DFT results

With r²SCAN+SOC, we obtain for NbW4CN4 in P3m1 a formation energy of -0.3 eV atom⁻¹.
With SevenNet-0 (machine-learned potential), we obtain for K2IrO4 in C2/m a formation energy of -1.2 eV atom⁻¹.
Calculations on CoNiAg14 in Cmmm with r²SCAN (remark: doubtful: it includes the strain energy of another functional's geometry) yield a formation energy of 0.1 eV atom⁻¹.
With PBEsol, we obtain for Sc8P2TeSeS4 in C2/m a formation energy of -1.7 eV atom⁻¹.
Calculations on MoSi3C4 in Cm with HSE06 (remark: doubtful: it includes the strain energy of another functional's geometry) yield a formation energy of 0.2 eV atom⁻¹.
Calculations on a nanosheet of Ga4Se3S in C2/m (1L) with HSE06+D3(BJ) (remark: doubtful: it includes the strain energy of another functional's geometry) yield a formation energy of -0.6 eV atom⁻¹.
Calculations on HfMnAu4 in P4/mmm with r²SCAN (remark: doubtful: it includes the strain energy of another functional's geometry) yield a formation energy of -0.5 eV atom⁻¹.
Calculations on AuCu3In in Imma with PET-MAD-S 1.6 (machine-learned potential) yield a formation energy of 0.0 eV atom⁻¹.
Calculations on Zr6IrSb2 in P-62m with TM yield a formation energy of -0.8 eV atom⁻¹.
Calculations on Ag3MnF7 in Cm with PBEsol yield a formation energy of -1.6 eV atom⁻¹.
Calculations on W3Fe4Ga in Pmmm with PBEsol (remark: doubtful) yield a formation energy of 0.0 eV atom⁻¹.
Calculations on Ta4GaGeC2 in P-6m2 with r²SCAN yield a formation energy of -0.6 eV atom⁻¹.
Calculations on SrIrNiSb2 in P4/nmm with SevenNet-l3i5 (machine-learned potential) yield a formation energy of -0.5 eV atom⁻¹.
With HSE06, we obtain for LaIrCoP2 in I-4m2 a formation energy of -1.0 eV atom⁻¹.
Calculations on Co11Pb3Si2 in P4/mmm with SCAN+rVV10 (remark: doubtful: it includes the strain energy of another functional's geometry) yield a formation energy of 0.2 eV atom⁻¹.
Calculations on Pb6SnSe2Te5 in I4mm with PET-OMat-S (machine-learned potential) yield a formation energy of -0.4 eV atom⁻¹.
Calculations on HfTi3Se8 in P1 with MS0 (remark: doubtful: it includes the strain energy of another functional's geometry) yield a formation energy of -1.0 eV atom⁻¹.
With TM, we obtain for Ti4VN4 in I4/m (remark: doubtful: it includes the strain energy of another functional's geometry) a formation energy of -1.6 eV atom⁻¹.
Calculations on Au3Zn8 in C2/m with PET-OMat-S (machine-learned potential) yield a formation energy of -0.2 eV atom⁻¹.
In experiments on AgInTe2 (I-42d), the formation enthalpy is -115 kJ/mol (at 298 K, by electromotive force measurements). With r²SCAN+D3(BJ)-ATM, we obtain for silver indium telluride in Pna21 a formation energy of -0.3 eV atom⁻¹.
Calculations on Sr3Al2Ge2 in Immm with PBEsol yield a formation energy of -0.5 eV atom⁻¹.
With MACE-MPA-0 (machine-learned potential), we obtain for SrAgZn2In in Imm2 a formation energy of -0.3 eV atom⁻¹.
Calculations on PdNb2Se2S4 in C2/m with HSE06+D3(BJ) (remark: doubtful: it includes the strain energy of another functional's geometry) yield a formation energy of -1.0 eV atom⁻¹.
With r²SCAN, we obtain for SrAg2Bi2 in P4/nmm a formation energy of -0.4 eV atom⁻¹.